Computed values

crystal	symmetry	theory	remark	result	observed
mercury(II) fluoride (HgF2)	Fm-3m, No. 225	HSE06	-	V/N 14.4 Å³ per atom	volume = 14.17 Å³/atom (diffraction)
cubic sodium molybdate	-	PBE	-	formation energy from the elements -2.08 eV/atom	formation enthalpy = -368 kcal/mol (298 K)
Mn5Si3O12	Ia-3d	HSE06+D3	D3 may have made this false	local spin moment on Mn 4.39 μB	-
covellite copper monosulfide	P63/mmc, No. 194	AM05	the same as without the splitting, since it is a metal in AM05	frequency of the highest optical mode at Γ with LO–TO splitting 452 1/cm	-
niobium iron antimonide half-Heusler	-	revPBE	-	V/N 17.9 Å³ per atom	-
CaPtO3 (calcium platinum oxide)	Cmcm, No. 63	HSE06, corrected for spin-orbit coupling	-	formation energy from the elements -1.63 eV/atom	-
bixbyite scandia	-	r²SCANh	-	C33 295 GPa; C44 95.4 GPa; C66 95.4 GPa	-
cementite (iron carbide)	Pnma, No. 62	PBE	-	formation energy from the elements 0.05 eV/atom	formation enthalpy = 25.1 kJ/mol, or 0.065 eV/atom (298 K)
Mn2ZnAs2 (manganese zinc arsenide)	P-3m1, No. 164	rev-vdW-DF2	-	theoretical VBM–CBM gap 0.00 eV	-
K2Mn(SO4)2·2H2O	P-1	BEEF-vdW	-	V/N 12.8 Å³ per atom	volume = 11.94 Å³/atom (diffraction)
rhombohedral silver tantalate	R3c, No. 161	B3LYP	-	V/N 12.5 Å³ per atom	volume = 12.10 Å³/atom (diffraction)
Co2Al5	P63/mmc	r²SCANh	-	magnetic moment per atom 0.00 μB/atom	-